Calculated properties

## orthorhombic Cu5Ag3 (Amm2, #38)
hybrid DFT (HSE06) results
volume: 14.3 Å³ per atom

## tetragonal ordered ZnS0.5Se0.5 (P-4m2, #115)
DFT (r2SCAN) results
volume: 21.1 Å³ per atom

## hexagonal La2Ni2GeAs (P-6m2, #187)
DFT (PBEsol) results
volume: 20.2 Å³ per atom

## tetragonal YScGe (P4/nmm, #129)
r2SCAN+SOC results
volume: 23.2 Å³ per atom

## triclinic YZr4O9 (P1, #1)
DFT (PBEsol) results
volume: 12.0 Å³ per atom

## SbAsO4 (I41/a)
PET-OMAD-S (machine-learned potential) results
volume: 12.2 Å³ per atom
measured: SbAsO4 (P21/m): volume = 14.65 Å³/atom (diffraction)

## trigonal Ga8N5P3 (P3m1, #156)
DFT (r2SCAN) results
volume: 14.4 Å³ per atom

## tetragonal Mg3BN3 (P4/mmm, #123), biaxial ε∥ = -1.6%, (001) plane
DFT (PBEsol) results
volume: 10.4 Å³ per atom
measured: unstrained Mg3BN3 (P63/mmc): volume = 12.46 Å³/atom (diffraction)

## orthorhombic CdHgZnSe3 (Pmm2, #25)
Stillinger-Weber (force field) results
volume: 26.1 Å³ per atom

## rhombohedral CsInBr2 (R-3m, #166), biaxial ε∥ = +2.25%, (0001) plane
rev-vdW-DF2 results
volume: 42.6 Å³ per atom

## KI2 (R-3m)
DFT (PBEsol) results
volume: 54.1 Å³ per atom

## MgMnAl (Pmmm)
DFT (r2SCAN) results
remark: doubtful
volume: 19.7 Å³ per atom